{"compound": "Al₂GeO₅", "space_group": "Cmcm, orthorhombic", "method": "Boltzmann equation in the hybrid HSE06", "coherence fraction κ_C/κ_L at 300 K (HSE06, BTE) [%]": 9.14, "lattice thermal conductivity anisotropy ratio κ_max/κ_min at 300 K (BTE, HSE06)": 1.05, "lowest directional lattice thermal conductivity at 300 K from the Boltzmann transport equation with HSE06 [W/m-K]": 9.73, "average frequency-normalised phonon broadening at 300 K at the HSE06 level [%]": 3.4, "κ_l,avg (HSE06, T = 300 K) [W/m-K]": 10.01}
{"compound": "FeCo₈", "space_group": "I4/mmm, tetragonal", "method": "r²SCAN", "largest local moment [μB]": 2.95, "net magnetization [T]": 2.07, "unsigned degree of spin polarisation at E_F [%]": 60, "energy of the lowest non-ferromagnetic order relative to the ferromagnetic state [meV per magnetic atom]": 175}
{"compound": "tetragonal GeO₂", "method": "HSE", "lattice thermal conductivity κ_a at 300 K (Boltzmann transport, HSE06 hybrid functional) [W/m-K]": 38.25, "lattice thermal conductivity κ_b at 300 K from HSE06 BTE calculations [W/m-K]": 38.25, "lattice thermal conductivity along the c axis at 300 K (BTE, HSE06) [W/m-K]": 62.70, "κ-weighted median phonon MFP (HSE06, BTE, 300 K) [nm]": 63.0, "Tr(κ_L)/3 of the isotope-pure crystal at 300 K from the phonon Boltzmann equation with HSE06 [W/m-K]": 48.86, "HSE06-BTE ratio of four-phonon to total scattering for heat-conducting modes at T = 300 K [%]": 2.6, "experiment": "GeO2 (P42/mnm): thermal conductivity = 52.9 W/(m K) (film, 1100 nm, along c, 300 K, time-domain thermoreflectance)"}
{"compound": "defect chalcopyrite CoGa₂S₄", "method": "r²SCAN", "ΔH_f [eV per atom]": -0.7}
{"compound": "CuPtSbS₃", "space_group": "P2₁2₁2₁, orthorhombic", "method": "r²SCAN", "theoretical density [g/cm^3]": 6.68, "signed distance to the hull of all other phases (positive above) [meV atom⁻¹]": -13, "cohesive energy E_c [eV per atom]": 3.93}
{"compound": "Cu₂ZnGeTeS₃", "space_group": "P1, triclinic", "system": "temperature: 600, bands: hse06, carriers: electrons, doping: 19", "method": "perturbation theory (r2SCAN)", "electronic dielectric constant supplied to AMSET": 9.8}
{"compound": "Cu₂MgSnS₄", "space_group": "P-42m, tetragonal", "method": "HSE", "computed minimum direct band gap [eV]": 1.23, "experiment": "Cu2MgSnS4 (I-42m): band gap = 1.6 eV"}
{"compound": "Cs₂NaInF₆", "space_group": "Fm-3m, cubic", "method": "r²SCAN", "theoretical density [g/cm^3]": 4.90, "signed distance to the hull of all other phases (positive above) [meV atom⁻¹]": -42, "cohesive energy E_c [eV per atom]": 4.03, "experiment": "density = 4.87 g/cm³ (K2NaCrF6 type, X-ray density)"}